SevenNet-0 (machine-learned potential) gives orthorhombic Fe3PtPdNi [Amm2] (uniaxial strain ε = +1.6% along [100]) an atomic volume of 13.2 Å3/atom.
PET-OMat-S (machine-learned potential) gives monoclinic CdMnS2 [Cm] an atomic volume of 24.0 Å3/atom.
PET-OMAD-S+D3(BJ) (machine-learned potential) predicts that cubic CsRbSnI6 [F-43m] (uniaxial strain ε = +0.75% along [111]) has an atomic volume of 38.9 Å3/atom.
As measured, CrVO4 (Cmcm) has a volume of 11.38 Å³/atom (diffraction). PBEsol gives orthorhombic CrVO4 [Cmcm] (remark: not the ground state) an atomic volume of 11.4 Å3/atom.
rev-vdW-DF2 gives orthorhombic W2O5 [Cmmm] an atomic volume of 13.0 Å3/atom.
As measured, unstrained CuAlO2 (R-3m) has a volume of 10.04 Å³/atom (diffraction). LDA gives delafossite CuAlO2 [R-3m] (under biaxial strain of -2.4% in the (0001) plane) an atomic volume of 9.2 Å3/atom.
In experiments on Sn (Fd-3m), the volume is 34.19 Å³/atom (diffraction). MACE-MPA-0 (machine-learned potential) gives α-Sn an atomic volume of 35.8 Å3/atom.
WC predicts that Cd2Hg5Te7 [R3m] has an atomic volume of 35.4 Å3/atom.
LDA gives trigonal ordered Ge0.375Si0.625 [P3m1] an atomic volume of 20.3 Å3/atom.
PBEsol gives cubic Cd3MnO4 [Pm-3m] (uniaxial strain ε = -1.5% along [001]) an atomic volume of 12.5 Å3/atom.
PBEsol gives YScInN3 [I4mm] an atomic volume of 12.9 Å3/atom.
MACE-MPA-0 (machine-learned potential) gives orthorhombic Be3CuO4 [Amm2] an atomic volume of 8.4 Å3/atom.
SevenNet-0 (machine-learned potential) predicts that Hf2TiGeO8 [Cm] (+1% biaxial strain in the (001) plane) has an atomic volume of 13.5 Å3/atom.
PBE+D3(BJ) gives 1T-HfSe2 (under biaxial strain of +3% in the (0001) plane) an atomic volume of 25.4 Å3/atom.
PET-OMAD-S (machine-learned potential) predicts that AuCu2AsSe3S [Cm] (+1.5% uniaxial strain along [001]) has an atomic volume of 21.5 Å3/atom.
Experiment gives CoFe (Pm-3m) a volume of 11.66 Å³/atom (diffraction). SevenNet-l3i5 (machine-learned potential) predicts that B2 CoFe [Pm-3m] has an atomic volume of 11.5 Å3/atom.
EAM (force field) predicts that tetragonal WFe2Al [I4/mmm] (remark: doubtful) has an atomic volume of 13.6 Å3/atom.
SevenNet-l3i5+D3(BJ) (machine-learned potential) predicts that AlInGa2O6 [P-3m1] has an atomic volume of 10.8 Å3/atom.
PBE gives Cu3Al5 [Pmm2] (-1.5% uniaxial strain along [001]) an atomic volume of 14.4 Å3/atom.
PET-MAD-S 1.6 (machine-learned potential) gives tetragonal KLi2BN2 [I4/mmm] (under biaxial strain of +1.5% in the (110) plane) an atomic volume of 11.9 Å3/atom.
rev-vdW-DF2 gives hexagonal ordered W0.5Mo0.5S2 [P-6m2] (uniaxial strain ε = +3% along [11-20]) an atomic volume of 18.2 Å3/atom.
In the lab, Cs2NaBiF6 (Fm-3m) shows a volume of 19.40 Å³/atom (diffraction). PBEsol predicts that elpasolite Cs2NaBiF6 [Fm-3m] has an atomic volume of 19.1 Å3/atom.
PBEsol predicts that L12 NbRu3 [Pm-3m] (under biaxial strain of -0.8% in the (001) plane) has an atomic volume of 14.2 Å3/atom.
PBEsol predicts that rhombohedral GaAlO3 [R3c] has an atomic volume of 9.1 Å3/atom.